Calculated properties

Q: What does hybrid DFT (HSE06) give for LiNbO3-type ZnSnO3 in R3c?
A: The calculated Eg (direct) is 2.999 eV.
As measured, ZnSnO3 (R3c) has a band gap of 3.4 eV.

Task: estimate the DFT-PBEsol result for ZrNF in F-43m (-0.5% uniaxial strain along [001]).
Answer: ε(0) 34.5

Task: estimate the PET-MAD-S 1.6+D3(BJ) (machine-learned potential) result for Sn4Se5S3 in P3m1.
Answer: volume 24.8 Å3/atom

Task: estimate the DFT (r2SCAN) result for rocksalt CdO.
Answer: volume 13.2 Å3/atom
Experimentally, it has a volume of 12.94 Å³/atom (diffraction).

Task: estimate the DFT-PBE result for Ge2Bi2Te5 in Cm.
Answer: volume 33.8 Å3/atom

Q: What does optB88-vdW give for MgPtAgGa in F-43m (at 2 GPa)?
A: The volume is 16.6 Å3/atom.

Task: estimate the DFT-PBEsol result for Ag2Ni3Sn2 in C2/m (-3.6% biaxial strain in the (001) plane).
Answer: d_max from Ni to its first coordination shell 2.853 Å and strain along the (001) plane normal 5.200 %

Task: estimate the DFT-PBE result for La2MnAlO6 in P4/mmm (remark: doubtful).
Answer: electronic density of states near the Fermi level (within about 0.2 eV) 0.159 states/eV per atom, spin polarisation of the electronic states near the Fermi level -29.42 % and largest local magnetic moment (spin contribution) 3.148 μB

Task: estimate the DFT-PBEsol result for HfSiC2 in P63mc (+3% uniaxial strain along [11-20], other dimensions held).
Answer: calculated Eg (direct) 1.187 eV

Task: estimate the DFT-PBE result for α-PbO2-type TiO2 (+0.75% biaxial strain in the (100) plane) (remark: doubtful).
Answer: CBM effective mass 2.00 m_e
As measured, unstrained TiO2 (anatase, I41/amd) has an electron mass of 1 m_e (approximate).

Q: What does DFT-PBE give for Al5PAs4 in R3m (+2% biaxial strain in the (0001) plane)?
A: The a-axis length is 4.101 Å, the c is 48.77 Å, the ρ is 3.264 g/cm3, the mean nearest-neighbour (NN) spacing is 2.463 Å, the minimum first-shell distance around P is 2.389 Å and the d_max from P to its first coordination shell is 2.471 Å.

Task: estimate the DFT (LDA) result for alpha-MnAs in P63/mmc (remark: doubtful: it includes the strain energy of another functional's geometry).
Answer: E_f -0.21 eV/atom
As measured, it has a formation enthalpy of -57.3 kJ/mol (kaneite, single crystal, 298.15 K).

Task: estimate the SevenNet-0 (machine-learned potential) result for CdSiCS in P3m1 (-1.5% uniaxial strain along [0001]).
Answer: lowest zone-center optical phonon frequency (negative if imaginary) 95.66 1/cm

Q: What does PET-OMAD-S (machine-learned potential) give for HfTiC in R3m?
A: The volume is 14.5 Å3/atom.

Q: What does DFT-PBEsol give for Na2HI in P4/mmm (at 1 GPa)?
A: The volume is 23.6 Å3/atom.

Q: What does revTPSS give for Pb2ZrTiO6 in Amm2 (remark: doubtful: it includes the strain energy of another functional's geometry)?
A: The E − E(Pmm2 ordering) is 5.295 meV per atom.